AgCu2Al3O6 in C2/m (-0.5% biaxial strain in the (001) plane) was studied in revPBE+D3(BJ), where its hole eff. mass (directional harmonic avg.) equals 1.452 m0.

SnPbO3 in #99 was studied in DFT (PBEsol) (remark: doubtful), where its hole eff. mass (directional harmonic avg.) equals 1.652 m0.

Within WC, SnGeSe2 in Pmn21 (+0.8% biaxial strain in the (010) plane) is found to have a hole eff. mass (directional harmonic avg.) of 0.234 m0.

InScO3 in #155 (ordered, space group R32, 88% unlike pairs) was studied in DFT (PBEsol) (remark: doubtful), where its hole eff. mass (directional harmonic avg.) equals 1.808 m0.

ordered W0.75Mo0.25O3 in #107 (uniaxially strained by -2.4% along [110], zero transverse strain) was studied in DFT (PBEsol) (remark: doubtful), where its hole eff. mass (directional harmonic avg.) equals 1.600 m0.

CuNaH2Te2 in #49 was studied in DFT (PBE), where its hole eff. mass (directional harmonic avg.) equals 0.654 m0.

Within DFT (PBEsol), NbTaY3La3O14 in #1 (+1.6% isotropic strain within the (001) plane) is found to have a hole eff. mass (directional harmonic avg.) of 2.035 m0, a strain energy of 4.658 meV per atom and a mean in-plane stress σ∥ (positive = tensile) of 3.477 GPa.

wurtzite InP in #186 (under uniaxial strain of +4.5% in the [0001] direction) was studied in r2SCAN meta-GGA, where its hole eff. mass (directional harmonic avg.) equals 0.164 m0, its strain energy equals 18.89 meV per atom and its σ_uniaxial (tensile > 0) equals 5.181 GPa. As measured, InP (P63mc) has a hole mass of 0.25 m_e (nanostructure, in the basal plane, magneto-photoluminescence up to 29 T).

Within PBE+D3(BJ)+U, Zn2CdMgS4 in #156 (under uniaxial strain of -1.5% in the [11-20] direction) is found to have a hole eff. mass (directional harmonic avg.) of 0.608 m0, a strain energy of 1.014 meV per atom and a σ_uniaxial (tensile > 0) of -1.007 GPa.

Within RPBE, ordered Hf0.5Ti0.5O2 in #119 (+1% isotropic strain within the (110) plane) (remark: doubtful) is found to have a hole eff. mass (directional harmonic avg.) of 2.908 m0.

Within r2SCAN meta-GGA, 2H-WSe2 in P63/mmc (+3% shear strain between [1-100] and [0001]) is found to have a hole eff. mass (directional harmonic avg.) of 0.773 m0. In the lab, WSe2 (1H monolayer, P63/mmc) shows a hole mass of 0.4 m_e (monolayer, doped, scanning SET compressibility).

ordered Ga0.5Al0.5P in #8 was studied in DFT (PBEsol), where its hole eff. mass (directional harmonic avg.) equals 0.345 m0.